Simulation summary

Task: estimate the optB88-vdW result for Cu2ZnSnSe4 (I-42m) (remark: the same as without the splitting, since it is a metal in optB88-vdW).
Answer: highest vibrational frequency at Γ including longitudinal-transverse optical splitting 213 1/cm

Task: estimate the r2SCAN0 result for rock-salt RbF (Fm-3m).
Answer: calculated energy gap 8.83 eV
In the lab, it shows a band gap of 10.4 eV.

Task: estimate the revPBE result for rock salt strontium monotelluride.
Answer: rigidity modulus μ of the isotropic aggregate 19.0 GPa, orientation-averaged Young's modulus 47.1 GPa, isotropic Poisson ratio ν 0.236, C11 67.0 GPa, C12 11.1 GPa and C13 11.1 GPa

Task: estimate the PBE+U result for szomolnokite (FeSO4·H2O) (C2/c).
Answer: site-resolved spin magnetic moment of Fe 3.46 μB

Task: estimate the vdW-DF-cx result for Na2In2GeSe6 (Cc, #9).
Answer: calculated energy gap 1.32 eV
When it is measured, the band gap is 2.47 eV (monoclinic).

Q: What does r2SCAN give for cubic caesium tin chloride?
A: The average volume per atom is 34.5 Å³/atom.
Experimentally, it has a volume of 33.35 Å³/atom (diffraction).

Task: estimate the PBE+D3 result for C15 PrPt2.
Answer: a-axis length 7.750 angstrom
In experiments on it, a = 7.711 Å (MgCu2 type).

Task: estimate the revTPSS result for ZrSiS (zirconium silicon sulfide) (P4/nmm, #129).
Answer: a-axis length 3.536 angstrom and length of lattice vector c 8.090 angstrom
As measured, it has a = 3.544, c = 8.055 Å (tetragonal layered, powder XRD).

Q: What does HSEsol give for MAX-phase chromium aluminium carbide?
A: The average volume per atom is 11.2 Å³/atom.

Task: estimate the DD-r2SCANH result for SrCd2Sb2 (P-3m1, #164) (cell and ions relaxed in r2SCAN+rVV10).
Answer: calculated smallest valence-to-conduction band separation at the same k-point 0.73 eV

Task: estimate the B3LYP result for PbFeO(BO3) (Pnma).
Answer: average volume per atom 13.3 Å³/atom
In the lab, it shows a volume of 12.43 Å³/atom (diffraction).

Task: estimate the r2SCAN+D4 result for IrAs3 (Im-3).
Answer: average volume per atom 19.1 Å³/atom
In the lab, it shows a volume of 18.97 Å³/atom (diffraction).

Q: What does HSE06 give for GdAlO3 perovskite (Pnma) (on the r2SCAN+rVV10 structure) (remark: on the structure from r²SCAN+rVV10, of the electrons alone, at long wavelengths)?
A: The index of refraction is 1.98 and the refractive index anisotropy (Δn) is 0.0282.

Task: estimate the PBEsol result for CdCl2-type manganous chloride.
Answer: a-axis length 3.611 angstrom and length of lattice vector c 18.782 angstrom
When it is measured, a = 3.709, c = 17.59 Å (CdCl2 type, 298 K).

Task: estimate the rev-vdW-DF2 result for K3SmAs2S8 (C2/c, #15).
Answer: average volume per atom 27.2 Å³/atom
Experiment gives it a volume of 27.49 Å³/atom (220 K, diffraction).

Task: estimate the HSE06+D3 result for Rb2ZrF6 (P-3m1).
Answer: calculated smallest valence-to-conduction band separation at the same k-point 9.25 eV